At the HSE06@PBE level, the neutral point defect Se_S (site 3 of 4) in WSSe in P3m1 (36-atom supercell) shows a computed widest gap in the density of states around EF of 1.118 eV and a computed HOMO-LUMO gap of 1.118 eV. Experiment gives WSSe (P3m1) an optical gap of 1.9 eV (film, 1 layer, 0 K, photoluminescence).

At the HSE06@PBE level, high-pressure rhombohedral KO3Cl(11-20) surface (d_slab = 11.4 Å) shows an EA of 0.8 eV.